First-principles data

CsHgBrICl (P21/m) by HSE06 hybrid DFT -> calculated band gap 3.2 eV
trigonal MgLiKTe<sub>2</sub> (P3m1, No. 156) by LDA+U -> static dielectric constant ε<sub>0</sub> 8
tetragonal ordered Sc<sub>0.6</sub>Ga<sub>0.2</sub>Al<sub>0.2</sub>N (I4mm, No. 107) by RS-DDH -> calculated smallest direct gap 1.263 eV
tetragonal GaKSe<sub>2</sub> (I-42d, No. 122) by DFT-LDA -> ΔE<sub>f</sub> -0.9 eV/atom
orthorhombic Si<sub>2</sub>Ge<sub>3</sub>C (Imm2, No. 44), under 20 GPa by r2SCAN meta-GGA -> maximum distance from C to its first-shell neighbors 2.009 Å, volumetric strain -13.31 %
CrP4 (Immm) by DFT (PBEsol) -> mass density 3.677 g/cm3, average distance from each atom to its closest neighbor 2.266 Å, unit-cell parameter a 3.374 Å, lattice parameter b 4.979 Å, length of lattice vector c 9.459 Å, mean distance between the P site and its first-shell neighbors 2.497 Å
Ca4AsSe2Cl (I4/mmm) by HSE06 hybrid DFT -> calculated smallest direct gap 2.317 eV
monoclinic Zn<sub>2</sub>HgBeMg<sub>2</sub>S<sub>6</sub> (C2, No. 5) by DFT-LDA -> calculated band gap 1.9 eV
chalcopyrite CdSnP2 (I-42d) by HSE06 hybrid DFT -> calculated band gap 1.2 eV [experimental value: band gap 1.23 eV (77 K, direct, A transition, photoluminescence)]
MgCd2HgTe4 (Amm2) by PET-OMat-S+D3(BJ) (machine-learned potential) -> VRH shear modulus G 10.69 GPa, VRH-averaged elastic modulus E 29.33 GPa, Poisson's ratio from the Hill-averaged bulk and shear moduli 0.371, longitudinal acoustic velocity (polycrystalline average) 3.000 km/s, v<sub>t</sub> (polycrystal) 1.358 km/s, Debye temperature Θ<sub>D</sub> from the average sound velocity 140.2 K
rhombohedral Zn<sub>3</sub>PbSe<sub>2</sub>Te<sub>2</sub> (R3m, No. 160) by PET-OMat-S (machine-learned potential) -> ΔE<sub>f</sub> -0.5 eV/atom
trigonal InAgAu<sub>2</sub>Pd (P3m1, No. 156) by DFT (PBEsol) -> volume per atom 19 Å³ per atom
tetragonal BaO<sub>2</sub> by r2SCAN meta-GGA -> volume per atom 17 Å³ per atom [experimental value: volume 16.52 Å³/atom (diffraction)]
orthorhombic InScO<sub>3</sub> (Pnma, No. 62) by r2SCAN meta-GGA -> CBM effective mass 0.43 m0
cubic Ni<sub>2</sub>TiMg (Fm-3m, No. 225), fixed MgZrNi<sub>2</sub> cell by LDA (VWN) -> N(E) within ~0.2 eV of E<sub>F</sub> 0.918 states/eV per atom, ⟨v<sub>F</sub>⟩ 3.615 10⁵ m/s, highest spin moment of any atom 0.000 Bohr magnetons
CdZn3Se4 (P-4m2) by CHGNet 0.3.0 (machine-learned potential) -> volume per atom 25 Å³ per atom
trigonal ordered Zr<sub>0.5</sub>Hf<sub>1.5</sub>AlC (P3m1, No. 156), fixed ZrNb<sub>3</sub>Al<sub>2</sub>C<sub>2</sub> cell by DFT-LDA -> N(E) within ~0.2 eV of E<sub>F</sub> 0.388 states/eV per atom
Cd3MgSeTe3 (Pmm2) by DFT (PBEsol) (remark: doubtful) -> static dielectric constant ε<sub>0</sub> 11
orthorhombic MoKCs<sub>2</sub>Br<sub>3</sub>F<sub>3</sub> (Fmm2, No. 42) by HSE06 hybrid DFT -> magnetic moment per atom 0.3 μ_B/atom
trigonal ordered CsSnP<sub>0.5</sub>Sb<sub>0.5</sub> (P3m1, No. 156) by HSE06 hybrid DFT -> ΔE<sub>f</sub> -0.3 eV/atom
trigonal ZnPd<sub>2</sub>Mg<sub>6</sub> (P-3m1, No. 164) by DFT (PBEsol) -> K<sub>0</sub> 65 GPa
rhombohedral SrRaSTe (R3m, No. 160) by DFT (PBEsol) -> harmonic mean of the directional hole effective masses 0.448 m0, VRH shear modulus G 21.69 GPa, VRH-averaged elastic modulus E 54.79 GPa, C11 63.26 GPa, C12 22.26 GPa
cubic AgLiNaAs (F-43m, No. 216) by PBEsol+D3(BJ) -> ΔE<sub>f</sub> -0.4 eV/atom
tetragonal Ag<sub>3</sub>Zr<sub>2</sub> (I4/mmm, No. 139) by r2SCAN+D3(BJ)-ATM -> ΔE<sub>f</sub> 0.0 eV/atom